First-principles data

| Formula | Space group | Case | Functional | Remark | Result | observed |
|---|---|---|---|---|---|---|
| Al₄Mg₃ | C2/m | +2% biaxial strain in the (001) plane, other dimensions held | DFT-PBE | doubtful: it includes the strain energy of another functional's geometry | strain-induced change in total energy -7.928 meV atom⁻¹ | - |
| cuprite cuprous oxide | - | - | DFT-HSE06 | - | calculated band gap 2.1 eV | band gap 2.17 eV (cuprite) |
| hafnium silicate (HfSiO₄) | Cmmm | - | DFT-PBEsol | - | mass density 7.314 g/cm^3; average nearest-neighbor distance 1.855 Å; unit-cell edge length b 6.529 Å; unit-cell parameter c 2.957 Å | HfSiO4 (zircon type (hafnon), I41/amd): density 6.95 g/cm³ (synthetic) |
| Zn₂Pb₃S₃Se₂ | Cm | on the lattice of Cd3Zn2S3Se2 | DFT-r2SCAN | - | calculated band gap 0.8 eV | - |